First-principles data

* awaruite (FeNi3): GGA-PBEsol magnetic moment 1.19 Bohr magnetons per atom; vs observed: saturation moment per atom = 1.183 μB (magnetic induction)
* NbWS4 (P-6m2), substitutional P on the S site (next to 3 W), 1 of 16 replaced: GFN1-xTB (tight binding) density of electronic states g(E) within roughly 0.4 eV on either side of the Fermi level 0.627 states/eV per atom